- CdAs2 in I4_122, +0.8% equibiaxial strain in (100): r2SCAN mean atomic volume 26 Å³ per atom
- BiSbTe2Se2 in Cm: PET-OMAD-S (machine-learned potential) (remark: doubtful: it relaxed to a cell whose proportions differ from the given one's by over 8%) mean atomic volume 29 Å³ per atom
- NiWO4 in P2/c: PBEsol mean atomic volume 10 Å³ per atom [lab value: volume = 10.65 Å³/atom (diffraction)]
- CaMoSe4 in I4_1/a: PET-MAD-S 1.6 (machine-learned potential) mean atomic volume 27 Å³ per atom
- MgCdGe in F-43m, uniaxially strained by +2.25% along [111]: PET-OMAD-S (machine-learned potential) mean atomic volume 22 Å³ per atom
- TiNb5NiPt in Pmm2, +1.5% equibiaxial strain in (100): r2SCAN mean atomic volume 17 Å³ per atom
- Y2PdGe6 in Amm2: PBEsol mean atomic volume 19 Å³ per atom
- Al5PSb4 in I-4, under 3 GPa: SCAN mean atomic volume 26 Å³ per atom
- CBr2Se4 in Pna2_1, uniaxially strained by -1.5% along [010]: HSE06+D3 mean atomic volume 29 Å³ per atom [lab value: unstrained CBr2Se4 (Pna21): volume = 26.82 Å³/atom (diffraction)]
- HfTa2Pt2S10 in C2/m: r2SCAN+D3(BJ) mean atomic volume 20 Å³ per atom
- Hf2NbSnS8 in P2/m, +2% uniaxial strain along [001]: rVV10 mean atomic volume 23 Å³ per atom
- 2H-NbS2 in P63/mmc: optPBE-vdW mean atomic volume 20 Å³ per atom
- CF4 phase II, under 6 GPa: r2SCAN+D3(BJ) mean atomic volume 10 Å³ per atom [lab value: CF4 (C2/c) at ambient pressure: volume = 13.28 Å³/atom (diffraction)]
- GeZrO3 in P4mm: LAK mean atomic volume 15 Å³ per atom
- InNaO in Pmmm, under 2.5 GPa: PBEsol mean atomic volume 16 Å³ per atom
- Pb2ZnS2Se in Cmc21, -0.5% biaxial strain in the (001) plane: r2SCAN mean atomic volume 29 Å³ per atom